Simulation summary

r²SCAN+rVV10 gives I$_{2}$K$_{2}$ORb$_{2}$ (I4/mmm) a bulk modulus of 17 GPa. r2SCAN gives the (211) surface of TiPt8 (I4/mmm) a work function of 5.01 eV. In the lab, CsDySe3Zn (Cmcm) shows a volume of 29.59 Å³/atom (153 K, diffraction). r²SCAN+rVV10 gives CsDySe$_{3}$Zn (Cmcm) a volume of 29.6 Å³/atom. HSE06 predicts that Ca$_{2}$O$_{8}$V$_{3}$ (C2/m) has a formation energy of -2.86 eV/atom. r2SCAN predicts that the (10$\bar{1}$2) Ge$_{2}$LaNi$_{3}$ surface (P6$_{3}$/mmc) (non-spin-polarized) has a surface energy of 1.49 J/m2. In the lab, SnTe3Tl4 (I4/mcm) shows a volume of 31.84 Å³/atom (diffraction). r²SCAN+rVV10 predicts that SnTe$_{3}$Tl$_{4}$ (I4/mcm) has a volume of 31.7 Å³/atom. HSE06 gives Y4Al4O11 (P1) a calculated least direct gap of 3.01 eV. r2SCAN predicts that GeNb$_{4}$O$_{32}$Sr$_{23}$ (Cm) has a shear modulus of 49 GPa and a Young's modulus of 125 GPa.